Calculated properties

Q: What does B3LYP+SOC give for Na8SF6 (space group R-3)?
A: The computed band gap is 4.31 eV.

Task: estimate the WC result for monoclinic Mg2Al3GaO8 (space group Cm, #8).
Answer: computed band gap 4.33 eV

Q: What does DFT-LDA give for orthorhombic Ti2P2TeSe (space group Imm2, #44)?
A: The computed band gap is 0.00 eV.

Task: estimate the r2SCAN0 result for tetragonal ordered ZnS0.5Se0.5 (space group P-4m2, #115) (at 1.5 GPa).
Answer: computed band gap 3.75 eV

Q: What does DD-RSH-CAM give for tetragonal RbScF2Cl2 (space group P4/mmm, #123)?
A: The computed band gap is 9.22 eV.

Task: estimate the mTASK result for NaCl-type RbH.
Answer: computed band gap 7.51 eV
As measured, it has a band gap of 4.91 eV (powder, optical transmission).

Task: estimate the GGA-PBEsol result for benitoite-type BaSi4O9.
Answer: computed band gap 4.47 eV

Task: estimate the WC result for tetragonal RbNaLi2Te2 (space group P4mm, #99).
Answer: computed band gap 1.87 eV

Q: What does PBEsol+D3 give for wurtzite BeTe (-1.2% biaxial strain in the (0001) plane)?
A: The computed band gap is 3.03 eV.
When unstrained BeTe (F-43m) is measured, the band gap is 2.8 eV (indirect).

Task: estimate the HISS result for cubic TaV3C4 (space group Pm-3m, #221).
Answer: computed band gap 0.00 eV

Q: What does GFN1-xTB (tight binding) give for trigonal NbWSSe3 (space group P3m1, #156)?
A: The computed band gap is 0.00 eV.

Q: What does HSE give for tetragonal FrCs4HBr4 (space group I4/m, #87) (-1.5% uniaxial strain along [100])?
A: The computed band gap is 3.82 eV.

Task: estimate the DFT-LDA result for orthorhombic ZrCuInAl (space group Pmmm, #47).
Answer: computed band gap 0.00 eV

Task: estimate the WC result for Li2SnGeBr6 (space group R3).
Answer: computed band gap 2.37 eV

Task: estimate the HSE06+D3(BJ) result for rhombohedral TiSTe (space group R-3m, #166).
Answer: computed band gap 0.00 eV

Q: What does WC give for monoclinic Sc2InGaN4 (space group C2/m, #12)?
A: The computed band gap is 1.67 eV.